PBEsol predicts that LaSO [#64] (ε_[100] = +1.5%, uniaxial) has a volume of 19.0 Å³/atom. Measurements on unstrained LaSO (Cmce) find a volume of 19.43 Å³/atom (diffraction). PBE+U predicts that NiPb₂B₂O₆ [#14] has a largest spin moment on one atom of 1.780 μB. HSE06@PBE predicts that LuInGa2O6 [P-3m1] (-3% biaxial strain in the (0001) plane) has a computed band gap of 4.04 eV. PBE+D3(BJ) gives VWS₂Se₂ [#187] (+2% strain along the [11̄00] axis, no transverse cell relaxation) a mean distance to the nearest neighbour of 2.446 Å, a shortest distance from S to its first shell of neighbours of 2.366 Å and a longest distance from S to its first shell of neighbours of 2.381 Å. PET-OMAD-S (machine-learned potential) gives Li₃As [#225] a volume of 14.0 Å³/atom. Experimentally, Li3As (P63/mmc) has a volume of 16.27 Å³/atom (diffraction). LAK predicts that MnCoFe₂ [#160] has a density of states within about 0.2 eV of the Fermi level of 0.643 states/eV per atom, a mean Fermi velocity of 3.800 10⁵ m/s, a spin polarisation near the Fermi level of -47.02 % and a largest spin moment on one atom of 3.013 μB. mBJ predicts that SnTi₂Pb₃O₉ [#8] has a hole mass (harmonic mean over directions) of 0.789 m_e. r2SCAN gives TaNb₂HfC₄ [#160] (fixed HfNb₂VC₄ cell) a mean distance to the nearest neighbour of 2.211 Å and a mean distance from the Ta site to its 6 nearest neighbours of 2.204 Å.